| Crystal | Space group | Theory | Mean atomic volume [Å³/atom] | experiment |
|---|---|---|---|---|
| RbAuP | No. 12 | r²SCAN+rVV10 | 27 | - |
| K2Ir4BP3 | P4mm | PBEsol | 19 | - |
| Ti₃InH | No. 166 | r2SCAN | 14 | - |
| Cs₂PoS₂ | No. 71 | r2SCAN | 35 | - |
| SrCu₂Si | No. 194 | r2SCAN | 20 | - |
| alpha-Zn₂V₂O₇ | - | r2SCAN | 13 | Zn2V2O7 (C2/m): volume 12.71 Å³/atom (diffraction) |
| FeTiS | No. 216 | r2SCAN | 13 | - |
| Rb6HgS4 | P63mc | r²SCAN+rVV10 | 33 | - |
| KTeO₂F | No. 11 | r2SCAN | 20 | - |
| CsHgAs | No. 12 | r2SCAN | 38 | - |
| CsBrF2 | P4/mmm | HSE06 | 28 | - |
| LuAu₃ | No. 139 | r2SCAN | 19 | - |
| Tl5Te3 | I4/mcm | r²SCAN+rVV10 | 33 | volume 31.37 Å³/atom (diffraction) |
| BaGaO(BO₃) | No. 143 | PBEsol | 14 | - |
| NaSnCl3 | Pna21 | r²SCAN+rVV10 | 26 | - |
| ZrReRuAl | F-43m | r²SCAN+rVV10 | 16 | - |
| LaAuSb | P-6m2 | r2SCAN | 27 | LaAuSb (P63/mmc): volume 26.13 Å³/atom (295 K, diffraction) |
| SnBrF | No. 31 | r²SCAN+rVV10 | 23 | - |
| Tc13ZnSi21P | P-1 | r2SCAN | 13 | - |
| RuBe | Cmcm | r2SCAN | 11 | - |
| LiInBr₂ | No. 122 | r2SCAN | 30 | - |
| RbRhH3 | Pm-3m | r2SCAN | 11 | - |
| LiHfRhPt | F-43m | PBEsol | 15 | - |
| ZrV2O7 | Pnnm | r2SCAN | 19 | - |